When LiAg14In in I4/mmm is calculated with DFT-r2SCAN, the net magnetic moment is 0.00 μB per atom.
When Ga3O3(PO4) in R3m is calculated with r2SCAN+rVV10, the net magnetic moment is 0.00 μB per atom.
We ran DFT-r2SCAN on scheelite-type gadolinium arsenate and found that its density is 6.80 g/cm³, its energy above competing phases is -196 meV/atom and its cohesive energy is 5.61 eV/atom.
When the (001) surface of La5CS4 in I4/m is calculated with RPBE (remark: on (001), next to La), the barrier to splitting gaseous N2 in RPBE is 0.26 eV.
We ran r2SCAN+rVV10 on LiAgV2O4F4 in P2/c and found that its volume is 11.2 Å³ per atom. Measurements on it find a volume of 11.51 Å³/atom (100 K, diffraction).
When the (10-14) SrCdO2 surface in R-3m is calculated with r2SCAN+rVV10, the surface energy is 0.79 J/m².
When As on O's site in Ba3Te2O9 in P63/mmc is calculated with the study of a defect (r2SCAN, along one configuration coordinate), the width of the defect's emission band at half its height, at 300 K is 0.60 eV and the defect's Huang-Rhys factor is 26.7.
When YInTe3 in Cmc21 is calculated with rev-vdW-DF2, the net magnetic moment is 0.00 μB per atom.
When wolframite-type magnesium tungstate in P2/c is calculated with r2SCAN+rVV10, the depth of the self-trapped hole's level is 1.93 eV, the hole self-trapping energy is 0.69 eV and the depth of the level of a hole self-trapped on O is 1.93 eV.
When Cu2ZnIn2S5 in Cm is calculated with an optimally tuned hybrid with spin-orbit coupling, the computed band gap is 1.36 eV.
We ran DFT-r2SCAN on HfNi2Si2 in I4/mmm and found that its elongation of the equilibrium shape is 1, its flatness of the equilibrium shape is 1.27, its mean surface energy of the equilibrium shape is 1.931 J/m², its formation energy of a 5 nm particle is -0.565 eV per atom and its sphericity of the equilibrium shape is 0.92.
We ran DFT-r2SCAN on MgHg2Se3 in Imm2 and found that its net magnetic moment is 0.00 μB per atom.
We ran G₀W₀@r2SCAN on Sr3MoO6 in R-3 and found that its computed band gap by G0W0 is 4.48 eV.
We ran DFT-HSE06 on Cu2GaBSe4 in I-4 and found that its computed least direct gap is 2.11 eV and its computed band gap with spin-orbit coupling is 2.04 eV.
When the (031) Mg2Pd5Sn surface in Pbam is calculated with DFT-r2SCAN, the surface energy is 1.41 J/m².
We ran r2SCAN+U+rVV10 on LiMg3VO5 in Cm and found that its density is 3.86 g/cm³ and its energy above competing phases is 15 meV/atom.
We ran r2SCAN+rVV10 on the (100) surface of MgZnS2 in P-4m2 (atoms: as cut) (remark: from the mean of two faces 1.0 eV apart) and found that its semilocal ionisation energy is 5.63 eV and its semilocal electron affinity is 2.41 eV.
When the (103) YFe2B2 surface in I4/mmm is calculated with RPBE (remark: on (103), next to B, Fe and Y), the energy of N2's fragments side by side in RPBE is -2.24 eV.
We ran DFT-r2SCAN on HfRh3 in Pm-3m and found that its net magnetic moment is 0.00 μB per atom.
We ran DFT-r2SCAN on the V_O^{×} defect in Cd3IrO6 in R-3 (O-rich regime) and found that its formation energy is 2.05 eV.
We ran DFT-r2SCAN on ScNbSi in Pnma (remark: the magnetic order is undecided) and found that its net magnetic moment is 0.19 μB per atom.
When Ca3TaO6 in R-3 is calculated with DFT-HSE06, the density is 4.57 g/cm³ and the energy above competing phases is 137 meV/atom.
When Er2WO6 in P2/c is calculated with DFT-r2SCAN (remark: 4f moments left out), the net magnetic moment is 0.00 μB per atom.
When HfCuSi2 in P4/nmm is calculated with r2SCAN+rVV10, the computed band gap is 0.00 eV.
When AgIn5Te8 in P-42m is calculated with r2SCAN+rVV10, the net magnetic moment is 0.00 μB per atom.
We ran DFT-r2SCAN on SrPd5Sn3 in Pnma and found that its volume is 20.0 Å³ per atom.
When TmCuMo2O8 in P2/c is calculated with DFT-HSE06 (remark: 4f moments left out), the net magnetic moment is 0.00 μB per atom.
When the (10-14) surface of geikielite (MgTiO3) in R-3 is calculated with DFT-r2SCAN, the surface energy is 1.16 J/m².
When ilmenite-type zinc metastannate is calculated with r2SCAN+rVV10, the formation energy is -1.79 eV per atom.
When the Se_i defect in Zr7N8 in P-1 is calculated with DFT-r2SCAN (remark: with the framework broken), the binding energy of one added Se atom is -2.98 eV.
We ran an optimally tuned hybrid with spin-orbit coupling on chalcopyrite copper gallium telluride in I-42d and found that its computed band gap is 1.23 eV. As measured, it has a band gap of 1.23 eV (chalcopyrite).
We ran DFT-r2SCAN on C14 zirconium dialuminide in P63/mmc and found that its root-mean-square Fermi velocity is 2.79 10⁵ m/s, its plasma frequency along a is 1.86 eV, its plasma frequency along b is 1.86 eV and its plasma frequency along c is 2.19 eV.